Simulation summary

crystal; space group; system; functional; volume [Å³/atom]; experiment
YSc3C2Te2; P3m1; -; r2SCAN; 19.3; -
BaCaW2O8; I-4; -; r2SCAN; 15.0; -
Te4Sb3AsCl4; Cm; -; SCAN+rVV10; 30.9; -
MoSiGe; P3212; +0.75% (0001) biaxial strain; HSE06; 14.1; -
Ga3NPAs; P3m1; -; PBEsol; 17.9; -
MgCd; P4/mmm; -; AM05; 20.8; MgCd (Pmma): volume 21.31 Å³/atom (diffraction)
dipotassium disulfide (KS); P-6m2; -; PBEsol; 29.5; -
MgRuGa; Pmmm; +2.4% (100) biaxial strain; r2SCAN+rVV10; 18.4; -
ZrTiVN3; Imm2; -; r2SCAN; 10.2; -
MgHg3S2Te2; Pm; -; PBEsol; 29.1; -
TaVNbRu; P4mm; -; HSEsol; 15.2; -
TiMo2B4; Immm; -; LDA; 9.2; -
cubic germanium telluride; Fm-3m; -; rVV10; 28.3; volume 26.81 Å³/atom (diffraction)
α-NSe; -; P = 2 GPa; r2SCAN+D3(BJ); 16.5; -
RbBeP; P-6m2; -; PET-OMAD-S (machine-learned potential); 21.7; -
CaY2GeO6; R-3; -; PBEsol+U; 12.6; -
MoN2F4; P-1; P = 1 GPa; r2SCAN+rVV10; 14.7; -
NaVTe3; C2221; -; PBEsol; 27.7; -
NiAl2; Fm-3m; -; EAM (force field); 17.0; -
InAl3BN5; R3m; -; PET-OMat-S (machine-learned potential); 10.7; -
Mg2Zn2SnGeO8; C2/m; -; PBEsol; 10.9; -
PbHgTe2; Pmn21; at 1 GPa; HSE06; 33.0; -
InGa5NP4As; R3; -; r2SCAN; 19.7; -
Sr2Mn2OTe2F2; I4/mmm; -; PBEsol; 19.2; -